According to vdW-DF-cx, a freestanding sheet of S4 Sn1 V1 [P2/m] (2 monolayers) has a vacuum work function of 5.89 eV.

At the DFT (PBEsol) level, the (10$\bar{1}$0) surface of C1 N1 Ti2 [R$\bar{3}$m] (4.3 Å thick film) shows a vacuum work function of 4.03 eV.

According to DFT (r2SCAN), a freestanding sheet of Nb1 Se2 [P6$_{3}$/mmc] (5 monolayers) has a vacuum work function of 5.76 eV. Experimentally, Nb1 Se2 (P63/mmc) has a work function of 5.9 eV.

At the r²SCAN+rVV10 level, the (001) surface of white tin (Sn) (4.0 Å thick film) (remark: doubtful) shows a vacuum work function of 4.70 eV. When Sn (I41/amd) is measured, the work function is 4.38 eV (clean surface in vacuum).

According to DFT (PBEsol), the (11$\bar{2}$0) surface of Ba2 N1 [R$\bar{3}$m] (5.9 Å thick film) has a vacuum work function of 2.13 eV.

According to DFT (PBE), a freestanding sheet of Ge1 Se2 [P$\bar{3}$m1] (4 monolayers) has a vacuum work function of 5.55 eV.

According to rev-vdW-DF2, the (11$\bar{2}$0) surface of Co1 Ni1 Si4 [R$\bar{3}$m] (5.7 Å thick film) has a vacuum work function of 5.02 eV.

According to DFT (PBEsol), the (100) surface of D023 HfAl$_{3}$ (10.0 Å thick film) has a vacuum work function of 4.05 eV.

At the DFT (PBE) level, the (100) surface of Cu1 Ni2 Sn1 [Ama2] (6.4 Å thick film) shows a vacuum work function of 4.46 eV.

According to DFT (PBEsol), the (11$\bar{2}$0) surface of Ag1 Al1 [R$\bar{3}$m] (10.2 Å thick film) has a vacuum work function of 4.34 eV.

At the DFT (PBE) level, the (10-10) surface of W2AlN [P63/mmc] (7.4 Å film) shows a vacuum work function of 4.13 eV.

According to DFT (PBEsol), the (100) surface of Al1 Li1 Si2 Y1 [Imm2] (8.1 Å thick film) has a vacuum work function of 3.83 eV.